Calculated properties

With GGA-PBEsol, we obtain for rock-salt YAs [Fm-3m] a ρ of 5.728 g/cc, an average distance from each atom to its closest neighbor of 2.874 angstrom, a cell parameter a of 5.749 angstrom and an average distance from the As site to its 6 nearest neighbors of 2.874 angstrom. Measurements on YAs (Fm-3m) find a density of 5.59 g/cm³ (cubic) and a = 5.786 Å (diffraction).